Calculated properties

We ran PBE+D3(BJ) on cadmoselite (cadmium selenide) and found that its volume per atom is 29 Å3/atom. Experiment gives it a volume of 28.05 Å³/atom (diffraction). We ran LDA on Rb2KScF6 [I4/m] and found that its volume per atom is 17 Å3/atom. Experimentally, Rb2KScF6 (I4/m) has a volume of 18.27 Å³/atom (240 K, diffraction). When ZrMoO<sub>6</sub> [Pmm2, orthorhombic] is calculated with PET-OMAD-S (machine-learned potential), the volume per atom is 15 Å3/atom. We ran LDA on Co<sub>6</sub>Ag [P-3m1, trigonal] and found that its theoretical bandgap is 0.0 eV.